When Nb3Ge2 in P4/mbm is calculated with DFT-r2SCAN, the formation enthalpy is -0.50 eV/atom.

We ran DFT-HSE06 on orthorhombic KNaNb2Te4 in Pnnm, No. 58 and found that its calculated minimum direct band gap is 0.88 eV and its calculated band gap in the presence of spin-orbit coupling is 0.76 eV.

When tetragonal AgCuI2 in I-42d, No. 122 is calculated with DFT-r2SCAN, the total magnetic moment per atom is 0.00 μB per atom.

We ran r2SCAN+U+rVV10 on rhombohedral SrNi4O8 in R-3m, No. 166 and found that its formation enthalpy is -1.23 eV/atom.

We ran DFT-r2SCAN on tetragonal NaAlSe2 in I-42d, No. 122 and found that its formation enthalpy is -1.23 eV/atom.

We ran r2SCAN+rVV10 on hexagonal Na2Li6Ir6As7 in P-6, No. 174 (face: (0 0 1)) and found that its area-averaged γ of the equilibrium crystal shape (ECS) is 1.04 J m⁻², its flatness of the Wulff construction is 1.17, its elongation of the equilibrium crystal habit is 1, its sphericity of the equilibrium crystal shape is 0.96, its E_form (5 nm NP) is -0.320 eV/atom and its contribution of {0001} to the surface area of the equilibrium crystal shape (ECS) is 3 %.

We ran DFT-r2SCAN on the (311) surface of Ti16NbRu15 in Fm-3m and found that its surface energy per unit area is 2.98 J m⁻².

When the (10-12) hexagonal Ca2NiCuAs2 surface in P-6m2, No. 187 is calculated with DFT-r2SCAN, the r2SCAN energy change on adsorption of CH4 without dissociation is -0.18 eV.

When the (100) cubic Ru2ZrSi surface in Fm-3m, No. 225 is calculated with DFT-r2SCAN, the surface energy per unit area is 2.45 J m⁻².

When CaMn(BO3)2 in R-3c is calculated with DFT-r2SCAN, the maximum magnetic moment on an individual atom is 2.54 μB, the μ_0M_s is 0.00 T and the E(lowest non-FM order) − E(FM) is -1 meV per magnetic atom.

We ran DFT-r2SCAN on a neutral Cu vacancy in Ni4Cu4GaAl7 in P-43m and found that its change in total cell magnetization due to one vacancy is 0.00 μB.

When rhombohedral YBiTe3 in R-3, No. 148 is calculated with r2SCAN+rVV10, the compression modulus is 46 GPa.

When the (110) half-Heusler ScPtSb surface is calculated with DFT-r2SCAN, the r2SCAN energy change on adsorption of H2 without dissociation is -0.21 eV.

When monoclinic Ru3Ir2ZnSi4 in C2/m, No. 12 is calculated with DFT-r2SCAN, the theoretical density is 11.32 g/cc, the decomposition energy ΔEd (compound minus competing phases) is 78 meV per atom, the E_coh is 5.85 eV/atom and the density of states at the Fermi energy is 0.16 per eV per atom.

We ran the study of doping limits (r2SCAN, against HSE06's band edges) on RbIn8As7Te2 in P-4m2 and found that its E_pin(p-type) − E_VBM is 0.04 eV and its n-type doping limit below the conduction band minimum is -1.02 eV.

We ran rev-vdW-DF2 on monoclinic GeC11F24 in Pc, No. 7 (spin-unpolarized) and found that its formation enthalpy is -1.23 eV/atom.

When orthorhombic CaTe2O7 in Imma, No. 74 is calculated with DFT-r2SCAN, the shear modulus of elasticity is 80 GPa and the modulus of elasticity is 192 GPa.

We ran r2SCAN+U on monoclinic LiMg14Ni4TcO20 in P2/m, No. 10 and found that its shear modulus of elasticity is 124 GPa and its modulus of elasticity is 300 GPa.

When the (10-1) triclinic Mg16Sb8N23Cl surface in P1, No. 1 is calculated with DFT-r2SCAN (remark: may be polar), the surface energy per unit area is 1.32 J m⁻².

When orthorhombic Bi2Ti2O7 in Ima2, No. 46 is calculated with DFT-r2SCAN, the formation enthalpy is -2.42 eV/atom.

We ran DFT-r2SCAN on trigonal ordered Hf0.5Zr1.5N in P-3m1, No. 164 and found that its atomic volume is 16.1 Å3/atom.

We ran DFT-r2SCAN on triclinic Al5V5O20·H2O in P1, No. 1 and found that its hole self-trapping energy is 1.12 eV, its self-trapped hole level depth is 2.19 eV and its O-centered hole polaron level depth is 2.19 eV.

When the (001) tetragonal NdCoOsSi2 surface in I-4m2, No. 119 (spin-unpolarized) is calculated with DFT-r2SCAN, the surface energy per unit area is 1.60 J m⁻².

When AgCr2F7 in P-1 is calculated with DFT-r2SCAN, the theoretical density is 4.06 g/cc, the decomposition energy ΔEd (compound minus competing phases) is 40 meV per atom and the E_coh is 4.29 eV/atom.

Experiment gives ZrSiSe (tetragonal P4/nmm) a bulk modulus of 80 GPa (298 K, Birch-Murnaghan fit, B0' = 16, high-pressure synchrotron XRD). We ran r2SCAN+rVV10 on orthorhombic ZrSiSe in Pnma, No. 62 and found that its compression modulus is 115 GPa.

We ran DFT-HSE06 on cubic BaMg3CdTe5 in P213, No. 198 and found that its calculated minimum direct band gap is 2.66 eV.

We ran DFT-r2SCAN on Na3Ti14N18 in P-31m and found that its atomic volume is 10.2 Å3/atom.

We ran DFT-r2SCAN on orthorhombic Sc4Zr2Ti3Al19 in Pmmm, No. 47 and found that its total magnetic moment per atom is 0.00 μB per atom.

We ran derived from the study of a defect (r2SCAN, against HSE06's band edges), and from the study of self-trapping (r2SCAN, with the carrier's self-interaction removed) on monoclinic SrSi3O7 in P21, No. 4 and found that its reaction energy for replacement of a hole by a proton is -1.41 eV.

As measured, FeSi (P213) has a shear modulus of 116.5 GPa (ultrasonic interferometry with synchrotron X-rays) and a Young's modulus of 310 GPa. When naquite (FeSi) is calculated with DFT-r2SCAN, the shear modulus of elasticity is 135 GPa and the modulus of elasticity is 329 GPa.

When triclinic C16H19 in P-1, No. 2 is calculated with r2SCAN+rVV10, the total magnetic moment per atom is 0.00 μB per atom.

When Pd7Al13 in Pm is calculated with DFT-r2SCAN, the theoretical density is 5.64 g/cc, the decomposition energy ΔEd (compound minus competing phases) is 23 meV per atom, the E_coh is 4.46 eV/atom and the density of states at the Fermi energy is 0.20 per eV per atom.